{"formula": "CdBeSe2", "sg": "Pna21", "xc": "GW (G0W0@r²SCAN)", "theoretical bandgap energy [eV]": 3.24}
{"formula": "SrNi2In", "sg": "Pmma", "xc": "r2SCAN meta-GGA", "theoretical bandgap energy [eV]": 0.00}
{"formula": "Cr2NiRh", "sg": "P4/mmm", "xc": "r2SCAN meta-GGA", "theoretical bandgap energy [eV]": 0.00}
{"formula": "Li2ScNpO6", "sg": "R3", "xc": "HSE06 hybrid DFT", "theoretical bandgap energy [eV]": 2.92}
{"formula": "ordered Rb0.5K0.5O3", "sg": "C2/m", "xc": "HSE06 hybrid DFT", "theoretical bandgap energy [eV]": 1.37}
{"formula": "C7H13NO4", "sg": "Pc", "xc": "HSE06 hybrid DFT", "theoretical bandgap energy [eV]": 6.61}
{"formula": "BiMnO4", "sg": "I41md", "xc": "HSE06 hybrid DFT", "theoretical bandgap energy [eV]": 0.00}
{"formula": "BaBe2(AsO4)2", "sg": "P-3m1", "xc": "HSE06 hybrid DFT", "theoretical bandgap energy [eV]": 5.96}
{"formula": "La2NpTaN6", "sg": "P21/c", "xc": "r2SCAN meta-GGA", "theoretical bandgap energy [eV]": 0.50}
{"formula": "LiAg2CdCl6", "sg": "R3", "xc": "r2SCAN meta-GGA", "theoretical bandgap energy [eV]": 0.00}
{"formula": "KLiSrBr4", "sg": "P21/m", "xc": "HSE06 hybrid DFT", "theoretical bandgap energy [eV]": 5.36}
{"formula": "Ba2RhAs", "sg": "Amm2", "xc": "HSE06 hybrid DFT", "theoretical bandgap energy [eV]": 0.00}
{"formula": "KPrP4O12", "sg": "C2/c", "xc": "HSE06 hybrid DFT", "remark": "4f levels left out", "theoretical bandgap energy [eV]": 7.41}
{"formula": "RbLiSeCl6", "sg": "P312", "xc": "HSE06 hybrid DFT", "theoretical bandgap energy [eV]": 3.89}
{"formula": "SrRu2As2", "sg": "I4/mmm", "measured": "band gap 0 eV (a metal, no gap)", "xc": "HSE06 hybrid DFT", "theoretical bandgap energy [eV]": 0.00}
{"formula": "Ba6RhI3Br2", "sg": "C2/m", "xc": "HSE06 hybrid DFT", "theoretical bandgap energy [eV]": 0.00}